Computed values

Q: What does PET-OMAD-S (machine-learned potential) give for a neutral Nb-on-Ni antisite (site 3 of 3) in NbNi7 (P-6m2) (24-atom cell, Nb-rich)?
A: The defect formation enthalpy ΔHf is 0.15 eV.

Task: estimate the r2SCAN meta-GGA result for W2Mo (Cmcm).
Answer: volume per atom 15.9 Å3/atom

Q: What does r2SCAN meta-GGA give for LiHg2TlS4 (I-42m)?
A: The calculated widest DOS gap near the Fermi level EF is 0.753 eV and the calculated highest occupied to lowest unoccupied eigenvalue gap is 0.753 eV.

Task: estimate the DFT (PBEsol) result for N substituting for C in Mn4AlC2As (P-6m2) (1 in 8).
Answer: a-axis length 2.903 Å, lattice parameter c 11.72 Å, average nearest-neighbor distance at the 6-coordinate dopant site 1.943 Å and relative change in volume per atom -0.193 %

Task: estimate the HSE03 result for a S atom occupying a Se lattice site in In₃Se₄ (P-43m, no. 215) (1 in every 16 substituted).
Answer: density of states within about 0.4 eV of the Fermi energy 0.306 states/eV per atom

Task: estimate the DFT-LDA result for the Zr₅Ru₄Ni (110) surface (P4/mmm, no. 123) (9.1 Å slab) (remark: doubtful: it includes the strain energy of another functional's geometry).
Answer: specific surface energy 2.37 J/m2

Task: estimate the DFT-LDA result for a neutral Al vacancy (next to 6 Al, 2 Ru and 4 W) in W2RuCuAl4 (Pmm2) (32-atom cell).
Answer: density of states within about 0.4 eV of the Fermi energy 0.518 states/eV per atom

Q: What does vdW-DF2 give for a neutral Y-on-Al antisite defect in Y₂ZnAl (P4/mmm, no. 123) (cell size N_atoms = 32)?
A: The density of states within about 0.4 eV of the Fermi energy is 0.881 states/eV per atom.

Q: What does r2SCAN meta-GGA give for an As atom occupying a Te lattice site in K₂Pd₃Te₄ (Fmmm, no. 69) (1 in every 16 substituted)?
A: The a-axis length is 6.540 Å, the cell length b is 11.76 Å, the lattice parameter c is 14.07 Å, the average nearest-neighbor distance at the 3-coordinate dopant site is 2.439 Å and the relative change in volume per atom is -1.758 %.

Task: estimate the HSE06 hybrid DFT result for a Mn atom occupying a Ni lattice site (site 2 of 3) in Hf₂PdNi₃Al₂ (P-4m2, no. 115) (1 in every 12 substituted).
Answer: substitution energy 2.01 eV

Task: estimate the r2SCAN meta-GGA result for a (010) film of SrWO4 (about 12 Å thick (on the ordered crystal's own axes)).
Answer: conduction band minimum below the vacuum level 2.73 eV

Task: estimate the WC result for the (11-20) surface of Co3Al (P-6m2) (7.7 Å film).
Answer: net magnetic moment μ 1.03 μB per atom

Task: estimate the PET-OMat-S+D3(BJ) (machine-learned potential) result for a Si atom occupying a B lattice site in In₂AlBSb₄ (Pmm2, no. 25) (1 in every 4 substituted).
Answer: substitution energy -1.06 eV

Q: What does HSE06 hybrid DFT give for Li₄UO₅ (I4/m, no. 87)?
A: The calculated direct gap Eg,dir is 4.201 eV.

Task: estimate the r2SCAN+SOC result for a neutral In-on-Zr antisite defect (13-fold site) in MgZr₃Pt₂PdIn₂ (Cm, no. 8) (27 atoms per supercell, pure elements as reference) (remark: doubtful: it includes the strain energy of another functional's geometry).
Answer: defect formation enthalpy ΔHf 1.35 eV

Q: What does BEEF-vdW give for an As atom occupying a Si lattice site (site 2 of 2) in CaPd₃Si₂ (Imm2, no. 44) (1 in every 12 substituted) (remark: doubtful: it includes the strain energy of another functional's geometry)?
A: The substitution energy is 0.42 eV.

Task: estimate the r2SCAN+D3(BJ)-ATM+SOC result for ordered Cs₀.₅K₂.₅H₂F (C2/m, no. 12).
Answer: ΔHf -1.18 eV per atom

Q: What does MACE-MPA-0+D3(BJ) (machine-learned potential) give for a nanosheet of YSiTe₃ (P-31m, no. 162) (1-layer slab)?
A: The ΔHf is -0.63 eV per atom.

Task: estimate the DFT (PBEsol) result for a (110)-oriented slab of MnNi₂Al₃ (≈8-Å-thick layer).
Answer: net magnetic moment μ 0.45 μB per atom

Q: What does DFT (PBEsol) give for HgZn3Te4 (Pmm2)?
A: The K0 is 48 GPa.

Task: estimate the PET-OMat-S (machine-learned potential) result for a Mg atom occupying a Pb lattice site in Zr₅Pb₃Sb (P6₃/mcm, no. 193) (1 in every 12 substituted).
Answer: substitution energy 1.14 eV

Task: estimate the r2SCAN meta-GGA result for Pb4SSe2Te (P4/mmm).
Answer: ΔHf -0.61 eV per atom

Q: What does r2SCAN meta-GGA give for WC-type NbN (P-6m2)?
A: The volume per atom is 10.9 Å3/atom.
In the lab, it shows a volume of 10.44 Å³/atom (diffraction).

Task: estimate the LC-ωPBE result for Ba substituting for Ca in CaV2O5 (P21/m) (1 in 4) (remark: doubtful).
Answer: calculated widest DOS gap near the Fermi level EF 9.263 eV

Task: estimate the PET-MAD-S 1.6 (machine-learned potential) result for Mg₄Au₆InHg (P2/m, no. 10).
Answer: volume per atom 18.3 Å3/atom

Task: estimate the r2SCAN-L result for Li4IrO5 (I4/m).
Answer: density of states within about 0.2 eV of the Fermi energy 0.529 states/eV per atom

Q: What does PET-MAD-S 1.6 (machine-learned potential) give for Cd₂ZnTe₃ (C2, no. 5) (remark: without LO-TO splitting)?
A: The highest phonon wavenumber at q = 0 (without LO–TO splitting) is 172 cm⁻¹.

Q: What does r2SCAN+SOC give for the (110) surface of V2MoPd (P4/mmm) (6.5 Å film)?
A: The specific surface energy is 2.33 J/m2.

Task: estimate the PET-OMat-S (machine-learned potential) result for the CaLa₃Pt₂ (110) surface (Pmc2₁, no. 26) (13.0 Å slab).
Answer: specific surface energy 0.59 J/m2

Q: What does r2SCAN meta-GGA give for the MgCd₂Se₃ (010) surface (Imm2, no. 44) (19.2 Å slab)?
A: The conduction band minimum below the vacuum level is 4.35 eV.

Task: estimate the DFT-LDA result for PdNi₃Ga₃Al (R3, no. 146).
Answer: density of states within about 0.4 eV of the Fermi energy 0.361 states/eV per atom

Task: estimate the HSE06 hybrid DFT result for In₃Se (R-3m, no. 166).
Answer: calculated bandgap energy 0.00 eV